Simulation summary

r²SCAN+rVV10 run on BeSbF₅ (#1) finished: atomic volume = 14 Å³ per atom
r²SCAN+U+rVV10 run on grattarolaite (Fe₃O₃(PO₄)) (#160) finished: atomic volume = 12 Å³ per atom [lab value: volume = 11.54 Å³/atom (diffraction)]
r²SCAN+rVV10 run on Li₄Mn₂N₂S (#139) finished: atomic volume = 11 Å³ per atom
DFT (r2SCAN) run on intermetallic MgRh₂In (#225) finished: atomic volume = 16 Å³ per atom
r²SCAN+rVV10 run on LiCrVSe₃ (lithium chromium vanadium selenide) (#148) finished: atomic volume = 18 Å³ per atom
r²SCAN+rVV10 run on intermetallic Fe₂CoIr (#225) finished: atomic volume = 13 Å³ per atom
DFT (r2SCAN) run on CsBi₂F₇ (cesium bismuth fluoride) (#164) finished: atomic volume = 16 Å³ per atom
DFT (r2SCAN) run on NiOsO₄ (nickel osmium oxide) (#65) finished: atomic volume = 10 Å³ per atom
DFT (r2SCAN) run on K₂Co₃S₄ (potassium cobalt sulfide) (#72) finished: atomic volume = 21 Å³ per atom
r²SCAN+rVV10 run on LaPdAs (lanthanum palladium arsenide) (#194) finished: atomic volume = 22 Å³ per atom
r²SCANh run on CaCu₂Se₂ (calcium copper selenide) (#164) finished: atomic volume = 20 Å³ per atom
r²SCAN+U run on VAsO₄ (#63) finished: atomic volume = 12 Å³ per atom